Calculated properties

Q: What does PBE give for ordered Si₀.₅Ge₀.₅ (space group R3m) ((0001) biaxial strain, ε = +2.4%)?
A: The E_strain is 13.59 meV atom⁻¹ and the average of the two in-plane principal stresses (tension taken as positive) is 3.932 GPa.

Task: estimate the LDA result for TiMoN₂ (space group P-3m1) (at the lattice parameters of ZrMoN₂).
Answer: average v_F 3.368 10⁵ m/s

Q: What does PBE give for ordered Sn₀.₇₅Ge₀.₂₅Te (space group Pm-3m)?
A: The formation enthalpy is -0.21 eV per atom.

Task: estimate the PBEsol result for Au₂Ag₃In₃ (space group Pmm2).
Answer: unit cell dimension a 3.146 angstrom, b-axis lattice constant 9.408 angstrom, lattice parameter c 5.064 angstrom, ρ 11.77 g cm⁻³, mean nearest-neighbour distance 2.886 angstrom and shortest In–X distance (X in the first shell) 2.869 angstrom

Task: estimate the PBE result for FeNiB₂ (space group Pmn2₁) (under uniaxial strain of +0.75% in the [100] direction) (remark: doubtful).
Answer: density of states within about 0.2 eV of the Fermi energy 0.331 states/eV per atom

Task: estimate the r2SCAN result for β-PtO₂.
Answer: volume 10.8 A^3/atom

Q: What does PBE+D3(BJ) give for W₃VS₇Se (space group P3m1) ((0001) biaxial strain, ε = -2.4%)?
A: The unit cell dimension a is 3.091 angstrom, the lattice parameter c is 24.26 angstrom, the ρ is 7.493 g cm⁻³, the mean nearest-neighbour distance is 2.386 angstrom, the shortest S–X distance (X in the first shell) is 2.325 angstrom and the d_max from S to its first coordination shell is 2.395 angstrom.

Q: What does PET-OMat-S (machine-learned potential) give for Pt₂PdNiGe₄ (space group Pm)?
A: The incompressibility is 132 GPa.

Q: What does AM05+U give for BaSrHfTiO6 (space group Pmmm) (-2% uniaxial strain along [001])?
A: The volume is 13.2 A^3/atom.

Experiment gives unstrained Li3AlAs2Mo2O14 (P-1) a volume of 11.31 Å³/atom (298 K, diffraction).
Q: What does SevenNet-0+D3(BJ) (machine-learned potential) give for Li3AlAs2Mo2O14 (space group P-1) (+2.4% uniaxial strain along [001])?
A: The volume is 11.5 A^3/atom.

Task: estimate the vdW-DF-C09 result for FeNi₂O₃ (space group P-3m1) ((10-10) biaxial strain, ε = +0.8%) (remark: not the ground state).
Answer: magnetization M 1.15 μ_B/atom

Q: What does PBEsol give for Y2InN3 (space group C2/m)?
A: The energy difference ΔE with respect to the Immm ordered configuration is -2.248 meV atom⁻¹.

Q: What does CHGNet 0.3.0 (machine-learned potential) give for GaSn₂ (space group Fm-3m)?
A: The elastic constant C11 is 36.13 GPa, the elastic constant C12 is 37.75 GPa and the elastic constant C44 is -1.97 GPa.

Q: What does r2SCAN give for ordered Y₂Ga₀.₅Al₀.₅Sb₃ (space group Pm)?
A: The ρ is 5.404 g cm⁻³, the mean nearest-neighbour distance is 2.848 angstrom, the unit cell dimension a is 8.851 angstrom, the b-axis lattice constant is 4.426 angstrom, the lattice parameter c is 9.513 angstrom and the angle between the a and c axes of the conventional cell is 102.7 °.

Task: estimate the revPBE+D3(BJ) result for wurtzite InSb ((11-20) biaxial strain, ε = -0.5%).
Answer: E_strain 0.415 meV atom⁻¹ and average of the two in-plane principal stresses (tension taken as positive) -0.392 GPa

Task: estimate the PBE result for an atomically thin sheet of Hf₂ZrSe₆.
Answer: electron effective mass m* 0.31 m0

Task: estimate the PET-OMat-S (machine-learned potential) result for WCo₇ (space group Pmm2) ((100) biaxial strain, ε_∥ = +1.5%, ε_⊥ = 0).
Answer: E_strain 6.840 meV atom⁻¹ and average of the two in-plane principal stresses (tension taken as positive) 6.283 GPa

Task: estimate the PBE result for K₂SeBr₆ (space group Fm-3m) (under uniaxial strain of +1% in the [110] direction) (remark: doubtful).
Answer: directional harmonic mean hole mass ⟨1/m_h*⟩⁻¹ 1.173 m0

Task: estimate the PBEsol result for TiO2(B) (space group C2/m) (-3% uniaxial strain along [010], other dimensions held).
Answer: E_strain 12.38 meV atom⁻¹ and σ (uniaxial, tension positive) -10.69 GPa

Q: What does PBEsol give for Zn₃InPAs₂ (space group P-6m2)?
A: The volume is 20.5 A^3/atom.

Q: What does r2SCAN+D3(BJ) give for BiTeCl (space group P6₃mc) (under uniaxial strain of +0.75% in the [0001] direction)?
A: The lowest q = 0 optical phonon frequency ν_opt (minus sign if imaginary) is 18.26 cm⁻¹.

Q: What does revPBE+D3(BJ) give for InAl₂N₂As (space group P3m1)?
A: The density of states within about 0.2 eV of the Fermi energy is 0.174 states/eV per atom.

Task: estimate the PBE result for BiGa₃N₄ (space group Pm) (at the lattice parameters of InGa₃N₄).
Answer: mean nearest-neighbour distance 1.953 angstrom and ⟨d⟩ from the Bi site to its 4 NNs 2.294 angstrom

Task: estimate the PBEsol result for ordered InAs₀.₇₅Sb₀.₂₅ (space group Amm2).
Answer: unit cell dimension a 4.384 angstrom, b-axis lattice constant 8.777 angstrom, lattice parameter c 12.40 angstrom, ρ 5.609 g cm⁻³, mean nearest-neighbour distance 2.660 angstrom and shortest As–X distance (X in the first shell) 2.629 angstrom

Task: estimate the SCAN result for HfMoSe₂Te₂ (space group P3m1).
Answer: density of states within about 0.2 eV of the Fermi energy 0.294 states/eV per atom

Q: What does PBEsol give for NaFeO₂ (space group C2/m) ((001) biaxial strain, ε = -2%) (remark: doubtful)?
A: The b-axis lattice constant is 2.891 angstrom, the mean nearest-neighbour distance is 2.067 angstrom, the shortest O–X distance (X in the first shell) is 1.979 angstrom and the d_max from O to its first coordination shell is 2.081 angstrom.

Q: What does PBEsol give for HfGeSi₂O₈ (space group Imm2) (at 20 GPa)?
A: The directional harmonic mean hole mass ⟨1/m_h*⟩⁻¹ is 1.466 m0.

Q: What does r2SCAN give for Sn (space group Pm-3m)?
A: The density of states within about 0.4 eV of the Fermi energy is 0.533 states/eV per atom and the ω_max(Γ) of the simulation cell is 112.4 cm⁻¹.

Q: What does PBE give for KSbCrO3 (space group Imm2)?
A: The density of states within about 0.2 eV of the Fermi energy is 0.289 states/eV per atom, the electron spin polarization in an energy window around E_F is 9.91 % and the highest spin magnetic moment among all atomic sites is 3.048 μ_B.

Q: What does PBE+D3(BJ) give for HfSnS₄ (space group P-3m1)?
A: The lowest q = 0 optical phonon frequency ν_opt (minus sign if imaginary) is 24.20 cm⁻¹, the orientationally averaged electronic relative permittivity ε_r,∞ is 8.254 and the directionally averaged long-wavelength refractive index is 2.873.

Q: What does HSE06@PBE give for an atomically thin sheet of Hg₂MoO₄?
A: The calculated bandgap energy is 3.53 eV.

Q: What does PBE give for MgZn3Te4 (space group Pmm2) (remark: doubtful)?
A: The orientationally averaged electronic relative permittivity ε_r,∞ is 8.040 and the directionally averaged long-wavelength refractive index is 2.836.